Simulation summary

Crystal  Symmetry  Case  Theory  Remark  Formation energy [eV/atom]  experimental value
SrMgIrO6  P312  -  MACE-MPA-0 (machine-learned potential)  -  -1.68  -
TaGaOCl₄  #5  -  r²SCAN  doubtful: it includes the strain energy of another functional's geometry  -1.67  -
TaMoSi  #189  -  HSE  doubtful: it includes the strain energy of another functional's geometry  -0.63  -
Mo6C2AsP  Amm2  -  GGA-PBEsol  -  -0.24  -
Sn₆S₂SeTe₃  #12  -  BEEF-vdW  doubtful: it includes the strain energy of another functional's geometry  -0.35  -
M-YTaO4  C2/c  -  GGA-PBEsol  -  -3.37  formation enthalpy = -2067 kJ/mol (powder, 298 K, oxide melt solution calorimetry)
MoVS₄  #8  -  rVV10  -  -0.96  -
SrCa₂LaIr  #123  -  BLYP  doubtful: it includes the strain energy of another functional's geometry  -0.45  -
Ag₄Cu  #63  -  HSE  doubtful: it includes the strain energy of another functional's geometry  0.05  -
MgHfTiO₅  #36  -  r²SCAN  -  -3.48  -
Sc₂PTe₂  #166  two-dimensional (2D) nanosheet, 1L nanosheet  r2SCAN-L  doubtful: it includes the strain energy of another functional's geometry  -1.22  -
Pt₂PdB  #63  -  LDA  doubtful: it includes the strain energy of another functional's geometry  -0.23  -